First-principles data

In the lab, Ba0.5Sr0.5TiO3 (alloy, Pm-3m) shows an optical gap of 3.2 eV (film, spin-coated at 8000 rpm on Si(100), annealed 850 C, reflectance Tauc plot). At the HSE06 level, SrBaTi2O6 in #225 shows a calculated bandgap of 3.22 eV.

At the LDA level, Mg4SnSiO8 in #156 shows a calculated bandgap of 2.90 eV.

According to GW (G0W0@PBE), HfSnO4 in Cmmm (+3% biaxial strain in the (001) plane) has a calculated bandgap of 3.42 eV.

Experiment gives unstrained V3Re (A15, Pm-3n) a band gap of 0 eV (a metal, no gap). According to rSCAN, V3Re in #123 (on the lattice of Mo3Re) has a calculated bandgap of 0.00 eV.

According to HSE06, MnBi2Se4 in #12 has a calculated bandgap of 1.18 eV.

According to HSE06@PBE, a freestanding sheet of GeInSbSe4 has a calculated bandgap of 0.59 eV.

According to r2SCAN, PbBi2TiO6 in #155 (at 6 GPa) has a calculated bandgap of 0.98 eV.

In experiments on MgCl2 (R-3m), the band gap is 7.5 eV (estimated from Cl K X-ray emission and absorption spectra). According to PBE+D3(BJ), alpha-MgCl2 in R-3m has a calculated bandgap of 5.59 eV.

At the PBE level, ordered Mg0.2Zn0.8Se in #160 shows a calculated bandgap of 1.28 eV.

At the rev-vdW-DF2 level, MgPb2O3 in #99 shows a calculated bandgap of 1.88 eV.

At the GW (G0W0@PBEsol) level, Ga3AlP2As2 in #115 shows a calculated bandgap of 1.80 eV.

According to PBE, Zr3GeO8 in #47 has a calculated bandgap of 1.27 eV.